First-principles data

At the GW (G₀W₀@PBE) level, CaF2 (space group Fm-3m, #225) shows a calculated minimum direct band gap of 10.97 eV. Experimentally, CaF2 (Fm-3m) has a smallest direct gap of 12.1 eV (far-UV reflectance).
According to HSE06@PBE, ordered Ge0.625Si0.375 (space group P3m1, #156) (+1.5% biaxial (0001) strain at constant perpendicular cell length) has a calculated minimum direct band gap of 0.707 eV.
At the HSE06@PBE level, cubic perovskite CaHfO3 (space group Pm-3m, #221) (under an applied pressure of 12 GPa) shows a calculated minimum direct band gap of 5.939 eV.
According to PBE0@PBE, wurtzite AlAs (space group P6_3mc, #186) (biaxial ε∥ = +1.5%, (0001) plane) has a calculated minimum direct band gap of 2.822 eV. Experimentally, unstrained AlAs (zincblende, F-43m) has a smallest direct gap of 2.95 eV (300 K).